DFT results

Crystal, Space group, Case, Theory, Calculated band gap [eV], experiment
ruthenium germanide (RuGe), "P6₃/mmc, hexagonal", started as NiAs type, HSEsol, 0.00, "RuGe (B20 cubic, P213): band gap = 0.15 eV (ceramic, electrical resistivity)"
intermetallic RuNiCu₃Al₅, "P4mm, tetragonal", -, r2SCAN, 0.00, -